Relaxed structures from a DFT study of Rh on Hf's site in HfO2 (P42/nmc)

They can include metastable forms and reference structures, such as a clean host or a free molecule. Learned potentials proposed many of the starting structures, and made any amorphous part.

A periodic cell (Hf19O40Rh, charge +3, atomic moments summing to 1.9 μB), relaxed in r2SCAN with forces of up to 0.14 eV/Å left:
60
Lattice="3.5764 7.1528 -5.2019 3.5764 7.1528 5.2019 7.1528 -3.5764 -5.2019" pbc="T T T"
O 9.883 2.87 -8.094
O 9.972 6.037 -7.961
O 7.963 4.461 -7.57
Hf 9.755 4.412 -6.555
Hf 6.21 4.455 -6.479
Hf 9.888 7.928 -6.341
O 6.058 2.653 -5.483
O 10.032 2.701 -5.485
O 6.249 6.274 -5.546
O 13.304 9.894 -5.503
O 9.91 6.113 -5.336
O 8.043 0.978 -5.032
O 8.053 4.375 -5.034
O 4.368 4.522 -5.041
O 11.702 7.968 -4.947
O 8.114 7.993 -4.812
Hf 4.483 6.243 -3.958
Hf 8.043 9.846 -3.959
Hf 11.628 9.834 -3.989
Hf 8.09 -0.788 -3.943
Hf 4.459 2.782 -3.934
Hf 8.013 6.14 -3.95
Hf 8.051 2.678 -3.839
Hf 11.52 6.286 -3.758
O 2.683 2.553 -2.954
O 6.252 5.888 -3.033
O 6.275 10.205 -3.031
O 9.86 2.528 -2.922
O 6.24 2.832 -2.921
O 9.795 9.652 -2.886
O 9.705 6.483 -2.761
O 7.937 0.95 -2.377
O 4.383 4.414 -2.425
O 8.167 4.412 -2.381
O 11.716 8.061 -2.37
O 8.143 11.679 -2.425
O 4.603 0.779 -2.242
O 4.858 8.047 -2.141
O 7.668 8.057 -2.131
Hf 6.273 4.375 -1.45
Hf 2.683 0.892 -1.427
Hf 9.929 8.1 -1.352
Hf 6.254 11.717 -1.448
Hf 2.738 4.473 -1.277
Hf 9.787 4.589 -1.139
Rh 6.262 8.046 -0.889
O 6.102 6.259 -0.447
O 6.401 9.833 -0.437
O 6.367 2.623 -0.298
O 2.699 2.659 -0.339
O 9.758 6.402 -0.133
O 4.574 4.413 0.16
O 7.964 4.55 0.253
O 0.832 0.941 0.385
O 4.761 8.088 0.443
O 7.743 8.001 0.453
Hf 4.487 6.155 1.263
Hf 8.159 6.227 1.447
O 6.261 6.39 2.24
O 4.341 8.162 2.959

A periodic cell (Hf19O40Rh, charge -3), relaxed in r2SCAN with forces of up to 0.17 eV/Å left:
60
Lattice="3.5764 7.1528 -5.2019 3.5764 7.1528 5.2019 7.1528 -3.5764 -5.2019" pbc="T T T"
O 9.807 2.504 -8.139
O 8.143 4.556 -7.511
Hf 9.94 4.498 -6.577
Hf 6.374 4.469 -6.425
O 6.536 2.618 -5.614
O 9.57 2.76 -5.615
O 9.712 6.274 -5.584
O 6.284 6.337 -5.458
O 13.481 9.725 -5.511
O 8.068 8.126 -5.062
O 4.668 4.405 -4.929
O 8.218 0.844 -4.8
O 7.887 4.535 -4.807
O 11.295 8.07 -4.817
Hf 8.096 -1.013 -3.96
Hf 8.005 6.395 -3.964
Hf 8.05 2.69 -3.911
Hf 4.483 6.253 -3.914
Hf 11.595 6.257 -3.872
Hf 11.62 9.845 -3.915
Hf 8.028 9.854 -3.914
Hf 4.334 2.702 -3.829
O 6.183 2.679 -2.964
O 9.917 2.701 -2.964
O 6.338 -0.683 -2.938
O 6.266 6.035 -2.936
O 9.761 6.066 -2.939
O 9.861 10.013 -2.93
O 6.252 10.073 -2.926
O 2.6 2.746 -2.747
O 4.348 8.004 -2.596
O 8.162 8.1 -2.595
O 4.435 0.937 -2.397
O 4.392 4.404 -2.312
O 11.53 7.966 -2.297
O 8.135 11.706 -2.316
O 8.064 1.159 -2.182
O 8.038 4.227 -2.192
Hf 6.201 4.514 -1.427
Hf 9.726 8.039 -1.383
Hf 6.328 11.605 -1.426
Hf 2.686 0.903 -1.343
Hf 6.26 0.969 -1.318
Hf 9.838 4.417 -1.32
Hf 2.575 4.484 -1.223
O 9.95 6.263 -0.379
O 6.202 2.816 -0.307
O 2.674 2.62 -0.248
O 6.374 6.048 -0.087
Rh 6.26 8.06 -0.099
O 6.142 10.073 -0.08
O 0.887 0.834 0.141
O 4.232 8.014 0.217
O 8.289 8.106 0.215
O 4.278 4.55 0.278
O 8.367 4.464 0.376
Hf 8.085 6.283 1.319
Hf 4.611 6.259 1.368
O 6.348 6.212 2.448
O 4.513 8.021 2.807

A periodic cell (Hf47O96Rh, charge -3), relaxed in r2SCAN:
144
Lattice="0 -7.1528 10.4038 7.1528 -10.7293 0 7.1528 10.7293 0" pbc="T T T"
O 0.897 0.861 0.136
O 4.46 0.893 0.142
O 8.021 -6.289 0.298
O 4.488 -6.233 0.27
O 4.531 -2.663 0.283
O 8.072 -2.69 0.301
O 11.57 -2.696 0.3
O 8.111 0.905 0.294
O 11.533 0.918 0.292
O 4.469 4.441 0.292
O 8.014 4.507 0.273
O 7.99 8.075 0.266
Hf 8.049 -8.142 1.281
Hf 8.046 -4.501 1.313
Hf 11.612 -4.496 1.313
Hf 4.48 -4.442 1.295
Hf 8.079 -0.885 1.313
Hf 11.58 -0.88 1.292
Hf 0.89 -0.834 1.306
Hf 4.462 -0.822 1.291
Hf 4.451 2.601 1.303
Hf 8.065 2.709 1.281
Hf 11.598 2.709 1.292
Hf 8.026 6.294 1.288
O 9.821 -7.842 2.231
O 2.678 -1.103 2.219
O 6.239 -7.934 2.259
O 6.253 -4.467 2.275
O 9.832 -4.545 2.334
O 2.672 -4.389 2.273
O 6.274 -0.999 2.263
O 13.377 -0.997 2.256
O 9.836 -0.87 2.338
O 9.828 2.686 2.286
O 6.272 2.782 2.26
O 6.254 6.265 2.274
O 7.915 -9.842 2.635
O 4.585 0.89 2.641
O 4.419 -6.191 2.856
O 8.006 -6.2 2.933
O 11.569 -2.758 2.892
O 0.844 -2.707 2.905
O 4.502 -2.728 2.921
O 8.091 -2.744 2.892
O 8.039 0.886 2.863
O 11.623 0.906 2.859
O 4.508 4.506 2.915
O 8.085 4.538 2.856
Hf 6.291 -9.845 3.79
Hf 9.835 -6.336 3.772
Hf 2.672 -2.605 3.762
Hf 6.213 0.893 3.787
Hf 6.211 -6.274 3.896
Hf 2.676 -6.159 3.917
Hf 6.291 -2.668 3.904
Hf 13.361 -2.672 3.901
Hf 9.831 0.873 3.94
Hf 6.3 4.456 3.892
Hf 9.828 -2.799 3.957
O 5.937 -11.592 4.798
O 5.969 -8.094 4.803
O 6.531 -0.854 4.815
O 6.563 2.646 4.792
O 9.829 2.763 4.845
O 9.818 -4.64 4.945
O 6.244 -4.472 4.88
O 13.405 -4.474 4.882
O 2.68 -4.313 4.904
O 9.825 -0.988 4.88
Rh 9.827 -9.839 5.147
O 9.814 -7.84 5.155
O 2.689 -1.11 5.152
O 7.77 -9.856 5.44
O 4.732 0.908 5.44
O 7.792 -13.324 5.529
O 7.764 -6.352 5.549
O 11.863 -6.351 5.529
O 4.405 -6.177 5.454
O 8.097 -2.771 5.503
O 11.547 -2.777 5.507
O 4.733 -2.594 5.544
O 8.296 0.888 5.545
O 8.109 4.559 5.457
O 4.207 -9.839 5.552
Hf 4.456 -8.017 6.409
Hf 8.054 -0.921 6.439
Hf 11.611 -0.918 6.447
Hf 8.055 2.709 6.414
Hf 8.034 -4.564 6.492
Hf 11.63 -4.562 6.49
Hf 0.876 -4.394 6.466
Hf 4.49 -4.394 6.468
Hf 8.121 -11.607 6.6
Hf 8.103 -8.088 6.578
Hf 11.531 -8.071 6.597
Hf 4.408 -0.86 6.577
O 6.25 -11.62 7.465
O 6.237 -8.094 7.467
O 2.686 -8.013 7.481
O 6.254 -4.464 7.504
O 9.834 -4.532 7.505
O 13.411 -4.476 7.502
O 2.679 -4.433 7.475
O 6.265 -0.859 7.476
O 9.826 -0.945 7.505
O 6.266 2.66 7.452
O 9.847 -11.679 7.711
O 9.811 -7.995 7.71
O 0.89 -6.252 8.004
O 4.476 -6.246 8.004
O 8.047 -13.407 8.106
O 4.456 -9.869 8.099
O 8.061 -9.853 8.099
O 8.031 -6.263 8.102
O 11.62 -6.281 8.098
O 4.473 -2.689 8.109
O 8.037 -2.699 8.088
O 11.623 -2.702 8.092
O 4.441 0.907 8.097
O 8.057 0.91 8.089
Hf 2.684 -6.283 9.009
Hf 13.448 -6.263 9.037
Hf 6.243 -13.421 9.107
Hf 2.679 -9.82 9.073
Hf 6.219 -9.824 9.093
Hf 6.219 -6.254 9.052
Hf 6.271 -2.691 9.105
Hf 9.83 -2.635 9.061
Hf 6.288 0.906 9.078
Hf 9.828 -9.853 9.198
Hf 9.824 -6.246 9.156
Hf 2.688 -2.699 9.153
O 6.234 -15.234 10.079
O 6.28 -11.621 10.076
O 2.707 -8.042 10.069
O 6.3 -8.022 10.071
O 13.327 -8.025 10.061
O 2.66 -4.521 10.081
O 6.294 -4.492 10.085
O 9.812 -4.409 10.096
O 6.224 -0.882 10.079
O 9.831 -0.866 10.099
O 9.819 -11.654 10.2
O 9.831 -8.054 10.186

A periodic cell (Hf19O40Rh, atomic moments summing to 1 μB), relaxed in r2SCAN with forces of up to 0.10 eV/Å left:
60
Lattice="3.5764 7.1528 -5.2019 3.5764 7.1528 5.2019 7.1528 -3.5764 -5.2019" pbc="T T T"
O 9.864 2.779 -8.056
O 8.121 4.584 -7.473
Hf 10.062 4.483 -6.557
Hf 6.397 4.405 -6.412
O 6.42 6.304 -5.628
O 6.211 2.589 -5.487
O 10.012 2.746 -5.489
O 13.395 9.787 -5.466
O 9.858 6.174 -5.402
O 4.568 4.522 -5.033
O 8.003 4.39 -4.874
O 8.21 8.066 -4.896
O 8.241 0.943 -4.848
O 11.574 7.988 -4.815
Hf 8.209 -0.914 -3.976
Hf 4.484 2.713 -4.012
Hf 8.004 6.241 -3.983
Hf 11.676 9.839 -3.962
Hf 4.467 6.227 -3.916
Hf 8.15 9.84 -3.927
Hf 4.69 -0.896 -3.778
Hf 8.108 2.67 -3.766
Hf 11.528 6.252 -3.771
O 6.258 5.862 -3.092
O 6.373 10.21 -3.073
O 9.976 2.61 -2.914
O 6.24 2.752 -2.922
O 9.911 9.713 -2.855
O 6.494 -0.959 -2.798
O 9.717 6.303 -2.801
O 4.325 4.362 -2.432
O 8.314 11.721 -2.433
O 4.656 0.828 -2.32
O 4.768 8.047 -2.318
O 7.853 8.025 -2.32
O 8.095 1.055 -2.212
O 8.121 4.31 -2.233
O 11.659 7.896 -2.242
Hf 2.745 0.882 -1.521
Hf 6.177 4.407 -1.49
Hf 6.465 11.674 -1.484
Hf 9.71 8.01 -1.367
Hf 6.372 0.864 -1.176
Hf 2.662 4.502 -1.205
Hf 9.843 4.483 -1.189
Rh 6.312 8.042 -1.005
O 6.078 6.18 -0.498
O 6.543 9.905 -0.48
O 2.678 2.605 -0.403
O 6.391 2.72 -0.269
O 9.939 6.325 -0.197
O 4.496 4.401 0.172
O 7.998 7.957 0.229
O 4.633 8.121 0.236
O 0.869 0.844 0.301
O 8.198 4.526 0.362
Hf 4.576 6.209 1.183
O 6.355 6.494 2.104
O 6.285 9.594 2.12
O 4.413 8.107 2.889

A periodic cell (Hf47O96Rh, atomic moments summing to 1 μB), relaxed in r2SCAN:
144
Lattice="0 -7.1528 10.4038 7.1528 -10.7293 0 7.1528 10.7293 0" pbc="T T T"
O 4.479 -6.286 0.304
O 8.062 -6.262 0.276
O 4.488 -2.704 0.279
O 8.043 -2.692 0.3
O 11.679 -2.691 0.305
O 0.935 0.884 0.311
O 4.469 0.884 0.309
O 8.061 0.867 0.297
O 11.649 0.882 0.295
O 8.063 4.448 0.302
O 4.496 4.459 0.274
O 8.055 8.03 0.277
Hf 8.096 -8.05 1.293
Hf 4.484 -4.477 1.299
Hf 8.039 -4.493 1.301
Hf 11.648 -4.497 1.292
Hf 0.946 -0.914 1.294
Hf 4.425 -0.916 1.29
Hf 8.025 -0.906 1.323
Hf 11.657 -0.901 1.315
Hf 4.42 2.68 1.295
Hf 8.021 2.652 1.311
Hf 11.648 2.655 1.325
Hf 8.031 6.256 1.296
O 9.835 -7.745 2.232
O 2.688 -1.228 2.227
O 6.323 -8.134 2.319
O 2.681 -4.536 2.304
O 6.264 -4.485 2.304
O 9.847 -4.429 2.303
O 9.843 -0.87 2.301
O 6.201 -0.836 2.317
O 13.478 -0.813 2.313
O 6.201 2.574 2.307
O 9.834 2.633 2.301
O 6.261 6.243 2.308
O 8.255 -9.847 2.943
O 4.493 -6.334 2.897
O 8.018 -6.179 2.903
O 0.861 -2.777 2.894
O 4.508 -2.788 2.901
O 8.033 -2.63 2.896
O 11.654 -2.617 2.9
O 4.265 0.875 2.939
O 8.017 0.874 2.907
O 11.655 0.891 2.906
O 8.021 4.386 2.896
O 4.509 4.534 2.895
Hf 9.84 -6.224 3.841
Hf 2.684 -2.739 3.841
Hf 6.156 0.883 3.845
Hf 6.357 -9.843 3.851
Hf 2.676 -6.298 3.873
Hf 6.263 -6.266 3.931
Hf 6.259 -2.687 3.928
Hf 9.846 -2.663 3.877
Hf 13.427 -2.689 3.937
Hf 9.834 0.884 3.883
Hf 6.25 4.457 3.937
Rh 2.682 0.884 4.231
O 6.362 -11.604 4.916
O 6.344 -8.08 4.923
O 9.856 -7.985 4.899
O 2.673 -4.539 4.898
O 6.263 -4.476 4.916
O 13.417 -4.482 4.92
O 9.855 -4.425 4.906
O 2.662 -0.971 4.893
O 6.183 -0.875 4.921
O 9.839 -0.901 4.915
O 6.167 2.638 4.912
O 9.856 2.669 4.911
O 4.492 -9.849 5.487
O 8.193 -9.835 5.511
O 4.529 -6.292 5.496
O 8.067 -6.234 5.504
O 11.635 -6.235 5.5
O 0.9 -2.729 5.494
O 4.459 -2.721 5.497
O 8.01 -2.664 5.494
O 11.68 -2.657 5.497
O 4.329 0.875 5.51
O 8.06 0.889 5.49
O 8.007 4.423 5.495
Hf 8.054 -11.678 6.501
Hf 4.483 -8.082 6.496
Hf 8.052 -8.007 6.516
Hf 11.636 -8.016 6.505
Hf 0.905 -4.512 6.499
Hf 4.489 -4.507 6.504
Hf 8.065 -4.446 6.507
Hf 11.631 -4.446 6.504
Hf 4.49 -0.951 6.519
Hf 8.067 -0.877 6.504
Hf 11.63 -0.878 6.515
Hf 8.062 2.646 6.516
O 9.843 -11.662 7.502
O 6.264 -11.635 7.512
O 6.264 -8.057 7.518
O 9.847 -8.054 7.509
O 2.699 -8.044 7.502
O 2.694 -4.477 7.496
O 6.278 -4.468 7.514
O 9.849 -4.5 7.513
O 13.418 -4.476 7.52
O 6.282 -0.909 7.514
O 9.846 -0.876 7.516
O 6.27 2.661 7.512
O 8.049 -13.415 8.087
O 8.054 -9.85 8.095
O 4.484 -9.842 8.09
O 0.901 -6.261 8.103
O 8.057 -6.292 8.1
O 11.639 -6.292 8.096
O 4.489 -6.243 8.102
O 4.489 -2.68 8.09
O 8.079 -2.702 8.1
O 11.623 -2.698 8.103
O 4.485 0.865 8.098
O 8.06 0.894 8.091
Hf 6.264 -13.433 9.104
Hf 2.696 -9.862 9.103
Hf 6.274 -9.849 9.11
Hf 9.844 -9.841 9.092
Hf 2.696 -6.266 9.091
Hf 6.275 -6.276 9.115
Hf 9.848 -6.284 9.112
Hf 13.414 -6.268 9.113
Hf 2.691 -2.676 9.089
Hf 6.284 -2.704 9.103
Hf 9.851 -2.714 9.137
Hf 6.265 0.885 9.115
O 6.277 -15.212 10.121
O 6.264 -11.643 10.113
O 9.859 -11.627 10.103
O 2.704 -8.053 10.089
O 6.268 -8.06 10.118
O 9.867 -8.071 10.117
O 13.433 -8.052 10.113
O 2.703 -4.482 10.088
O 6.297 -4.487 10.114
O 9.847 -4.5 10.119
O 6.288 -0.915 10.112
O 9.851 -0.91 10.113

A periodic cell (Hf19O40Rh, charge +2, atomic moments summing to 0.9 μB), relaxed in r2SCAN with forces of up to 0.15 eV/Å left:
60
Lattice="3.5764 7.1528 -5.2019 3.5764 7.1528 5.2019 7.1528 -3.5764 -5.2019" pbc="T T T"
O 9.879 2.823 -8.082
O 8.013 4.474 -7.565
Hf 6.265 4.458 -6.521
Hf 9.861 4.468 -6.519
O 6.216 6.261 -5.574
O 6.141 2.708 -5.481
O 9.915 2.701 -5.466
O 13.322 9.904 -5.493
O 9.847 6.228 -5.404
O 7.993 0.97 -5.006
O 8.063 4.446 -5.003
O 4.298 4.473 -5.018
O 11.717 7.995 -4.953
O 8.007 8.045 -4.895
Hf 8.101 -0.801 -3.978
Hf 4.46 6.241 -4.002
Hf 7.959 6.211 -3.958
Hf 11.615 9.845 -3.96
Hf 8.035 9.885 -3.996
Hf 4.453 2.731 -3.918
Hf 8.039 2.708 -3.889
Hf 11.491 6.299 -3.816
O 6.283 10.233 -3.057
O 2.637 2.509 -3.015
O 6.202 5.89 -3.044
O 9.83 2.575 -2.902
O 6.241 2.816 -2.909
O 9.771 9.715 -2.891
O 6.381 -1.077 -2.821
O 9.692 6.463 -2.822
O 7.953 0.958 -2.373
O 4.353 4.36 -2.393
O 8.117 4.437 -2.367
O 11.64 8.062 -2.368
O 8.139 11.75 -2.395
O 4.58 0.851 -2.317
O 4.767 8.044 -2.219
O 7.73 8.064 -2.234
Hf 6.229 4.397 -1.458
Hf 6.263 11.723 -1.456
Hf 2.675 0.912 -1.425
Hf 2.657 4.535 -1.314
Hf 9.771 8.086 -1.324
Hf 6.289 0.85 -1.222
Hf 9.784 4.547 -1.215
Rh 6.243 8.054 -1.011
O 2.677 2.719 -0.387
O 6.167 6.337 -0.4
O 6.357 9.774 -0.429
O 6.326 2.641 -0.293
O 9.806 6.326 -0.204
O 4.604 4.5 0.181
O 0.895 0.931 0.314
O 7.944 4.543 0.256
O 7.956 8.021 0.281
O 4.551 8.1 0.282
Hf 4.466 6.242 1.294
Hf 8.156 6.249 1.382
O 6.282 6.433 2.21
O 4.341 8.104 2.884

A periodic cell (Hf19O40Rh, charge +2, atomic moments summing to 0.9 μB), relaxed in r2SCAN with forces of up to 0.22 eV/Å left:
60
Lattice="3.5764 7.1528 -5.2019 3.5764 7.1528 5.2019 7.1528 -3.5764 -5.2019" pbc="T T T"
O 9.914 2.843 -8.09
O 8.015 4.451 -7.562
Hf 6.279 4.447 -6.531
Hf 9.85 4.459 -6.545
O 6.234 2.688 -5.507
O 9.858 2.675 -5.464
O 6.203 6.211 -5.487
O 9.958 6.207 -5.475
O 13.412 9.882 -5.497
O 8.011 0.906 -5.035
O 4.299 4.401 -5.017
O 8.085 4.485 -4.971
O 8.031 7.994 -4.968
O 11.773 8.003 -4.983
Hf 4.435 6.193 -4.057
Hf 8.034 2.665 -3.972
Hf 8.045 9.843 -4.039
Hf 8.082 -0.847 -3.943
Hf 4.476 2.669 -3.932
Hf 7.95 6.242 -3.888
Hf 11.57 6.232 -3.941
Hf 11.637 9.801 -3.94
O 6.31 10.259 -3.11
O 2.662 2.516 -3.023
O 6.303 -1.053 -2.885
O 9.779 2.616 -2.873
O 6.266 2.846 -2.947
O 9.771 6.467 -2.915
O 9.793 9.727 -2.931
O 6.154 6.245 -2.847
O 4.574 0.889 -2.392
O 7.947 0.924 -2.402
O 4.398 4.416 -2.421
O 8.066 4.565 -2.366
O 11.685 8.094 -2.405
O 8.127 11.762 -2.359
O 7.829 8.112 -2.342
O 4.699 8.3 -2.245
Hf 2.685 0.891 -1.413
Hf 6.222 4.377 -1.416
Hf 9.824 8.061 -1.375
Hf 6.244 11.644 -1.444
Hf 6.273 0.812 -1.281
Hf 2.675 4.515 -1.334
Hf 9.781 4.502 -1.275
Rh 6.257 7.947 -1.175
O 6.236 9.688 -0.466
O 2.786 2.706 -0.425
O 6.447 6.276 -0.351
O 6.304 2.613 -0.33
O 9.804 6.282 -0.283
O 4.655 4.531 0.192
O 4.596 7.954 0.221
O 7.999 8.037 0.178
O 0.957 0.922 0.281
O 7.984 4.466 0.255
Hf 8.096 6.245 1.29
Hf 4.426 6.219 1.364
O 6.284 6.4 2.263
O 4.366 8.073 2.842

A periodic cell (Hf47O96Rh, charge +4, atomic moments summing to 2.8 μB), relaxed in r2SCAN with forces of up to 0.11 eV/Å left:
144
Lattice="0 -7.1528 10.4038 7.1528 -10.7293 0 7.1528 10.7293 0" pbc="T T T"
O 8.038 -6.162 0.224
O 4.465 -2.68 0.212
O 4.499 4.541 0.225
O 8.064 8.032 0.216
O 4.46 -6.278 0.285
O 11.714 -2.651 0.281
O 7.997 -2.649 0.277
O 0.903 0.948 0.34
O 4.465 0.948 0.326
O 8.02 0.888 0.286
O 11.698 0.89 0.288
O 8.095 4.444 0.282
O 2.692 -0.899 1.108
Hf 8.098 -7.921 1.214
Hf 4.463 -4.471 1.211
Hf 0.661 -0.918 1.233
Hf 4.727 -0.906 1.243
Hf 4.431 2.793 1.23
Hf 8.077 6.246 1.221
Hf 7.995 -4.414 1.33
Hf 11.688 -4.427 1.317
Hf 8.109 -0.892 1.283
Hf 11.585 -0.892 1.28
Hf 8.004 2.663 1.333
Hf 11.693 2.669 1.332
O 9.838 -7.673 2.197
O 9.846 -4.439 2.294
O 6.161 -4.209 2.282
O 9.847 -0.832 2.346
O 6.14 2.522 2.341
O 9.849 2.747 2.293
O 6.373 6.488 2.294
O 6.405 -8.212 2.352
O 2.697 -4.48 2.351
O 6.364 -0.754 2.382
O 13.335 -0.753 2.377
O 4.569 -6.349 2.898
O 7.957 -6.08 2.853
O 8.054 -2.637 2.885
O 11.643 -2.636 2.885
O 1.021 -2.402 2.85
O 4.365 -2.384 2.851
O 8.087 1.011 2.906
O 11.601 1.006 2.904
O 7.983 4.391 2.89
O 4.574 4.637 2.853
O 4.171 0.706 3.036
O 8.387 -10.039 3.058
Hf 2.698 -6.398 3.814
Hf 9.845 -6.157 3.78
Hf 6.232 -9.853 3.873
Hf 2.697 -2.911 3.935
Hf 6.218 -2.693 3.893
Hf 13.475 -2.694 3.888
Hf 9.848 -2.643 3.868
Hf 6.296 0.883 3.878
Hf 9.843 0.883 3.914
Hf 6.301 -6.342 4.009
Hf 6.247 4.411 3.992
Rh 2.702 0.837 4.283
O 9.858 -8.035 4.733
O 2.708 -1.004 4.768
O 6.512 -11.6 4.921
O 2.716 -4.69 4.933
O 6.258 -4.495 4.893
O 13.445 -4.487 4.905
O 9.844 -4.373 4.914
O 6.053 -0.868 4.928
O 6.044 2.604 4.945
O 6.522 -8.149 4.957
O 9.848 -0.885 4.955
O 9.857 2.64 4.984
O 4.608 -9.863 5.447
O 1.008 -2.807 5.446
O 4.409 -2.801 5.447
O 7.946 0.874 5.45
O 4.639 -6.39 5.519
O 8.134 -6.238 5.475
O 11.567 -6.229 5.475
O 7.936 -2.637 5.463
O 11.761 -2.635 5.462
O 7.928 4.352 5.513
O 4.165 0.869 5.629
O 8.426 -9.866 5.653
Hf 8.045 -11.753 6.494
Hf 11.671 -7.995 6.545
Hf 0.889 -4.582 6.505
Hf 4.511 -4.584 6.496
Hf 8.075 -4.432 6.467
Hf 11.634 -4.431 6.474
Hf 4.513 -1.016 6.496
Hf 8.059 -0.901 6.524
Hf 11.643 -0.902 6.531
Hf 4.471 -8.123 6.577
Hf 8.039 -8 6.556
Hf 8.074 2.615 6.574
O 9.854 -11.693 7.477
O 6.285 -11.646 7.524
O 9.859 -8.03 7.5
O 2.701 -4.551 7.499
O 6.301 -4.503 7.516
O 9.852 -4.484 7.519
O 13.407 -4.492 7.522
O 6.272 -0.912 7.528
O 9.85 -0.831 7.52
O 2.698 -8.078 7.604
O 6.26 -8.066 7.562
O 6.288 2.661 7.553
O 8.059 -13.426 8.04
O 4.494 -9.868 8.046
O 4.499 -2.7 8.04
O 8.055 0.868 8.049
O 8.056 -9.832 8.101
O 0.905 -6.251 8.111
O 8.06 -6.307 8.086
O 11.651 -6.295 8.085
O 4.495 -6.248 8.107
O 8.089 -2.673 8.064
O 11.614 -2.666 8.066
O 4.495 0.883 8.096
Hf 2.697 -9.962 9.046
Hf 6.272 -13.39 9.073
Hf 6.285 -9.841 9.097
Hf 9.855 -9.808 9.051
Hf 9.854 -6.27 9.075
Hf 6.29 -6.212 9.118
Hf 13.417 -6.208 9.131
Hf 2.704 -6.1 9.068
Hf 9.849 -2.779 9.133
Hf 6.283 -2.675 9.073
Hf 2.705 -2.557 9.06
Hf 6.266 0.874 9.097
O 2.678 -8.029 10.035
O 6.275 -15.15 10.135
O 6.217 -11.627 10.115
O 9.87 -11.549 10.099
O 9.859 -8.049 10.145
O 13.477 -8.039 10.141
O 9.86 -4.53 10.128
O 2.68 -4.378 10.077
O 6.28 -4.434 10.131
O 6.316 -0.916 10.121
O 9.852 -0.94 10.119
O 6.225 -8.033 10.152

A periodic cell (Hf19O40Rh, charge +7, atomic moments summing to 1.8 μB), relaxed in r2SCAN with forces of up to 0.40 eV/Å left:
60
Lattice="3.5764 7.1528 -5.2019 3.5764 7.1528 5.2019 7.1528 -3.5764 -5.2019" pbc="T T T"
O 9.795 2.806 -7.985
O 9.881 6.062 -7.901
O 7.904 4.398 -7.614
Hf 9.68 4.398 -6.555
Hf 6.194 4.257 -6.534
O 6.16 6.175 -5.642
O 10.142 2.732 -5.393
O 13.284 9.931 -5.39
O 6.268 2.685 -5.281
O 10.04 6.125 -5.278
O 8.17 4.382 -5.063
O 8.121 0.932 -4.982
O 8.059 7.92 -4.955
O 11.741 8.067 -4.986
O 6.267 6.045 -4.161
Hf 8.364 6.11 -3.951
Hf 4.197 6.184 -4.039
Hf 8.06 9.77 -3.978
Hf 8.11 -0.912 -3.875
Hf 8.081 2.669 -3.857
Hf 11.548 9.898 -3.876
Hf 4.62 2.686 -3.802
Hf 11.684 6.543 -3.69
O 2.803 2.688 -2.776
O 9.801 2.575 -2.745
O 6.363 2.743 -2.707
O 9.711 9.627 -2.711
O 6.387 9.755 -2.712
O 9.886 6.467 -2.63
O 8.04 0.768 -2.402
O 4.646 0.893 -2.356
O 4.603 4.658 -2.424
O 8.03 4.661 -2.395
O 8.071 11.618 -2.439
O 7.744 7.653 -2.263
O 4.691 7.94 -2.301
O 11.747 8.141 -2.326
Hf 2.868 0.977 -1.319
Hf 6.299 4.277 -1.257
Hf 2.832 4.53 -1.268
Rh 6.277 8.131 -1.325
Hf 6.231 11.691 -1.349
Hf 6.396 0.747 -1.212
Hf 9.993 8.058 -1.156
Hf 9.694 4.613 -1.122
O 5.919 6.555 -0.451
O 5.805 9.549 -0.309
O 2.757 2.706 -0.172
O 6.334 2.561 -0.147
O 9.832 6.337 -0.034
O 4.649 4.377 0.169
O 7.875 4.623 0.223
O 7.949 8.129 0.209
O 7.755 11.467 0.166
O 0.851 0.9 0.29
Hf 4.445 6.03 1.392
Hf 8.133 6.36 1.414
O 4.284 8.086 1.606
O 6.274 6.424 2.282
O 4.433 8.102 3.092
